When BaYMn2O5 (P4/nmm) is measured, the volume is 13.08 Å³/atom (diffraction). Calculations on BaYMn2O5 (P4/nmm) with r2SCAN+U yield a cell volume per atom of 13.1 Å3/atom.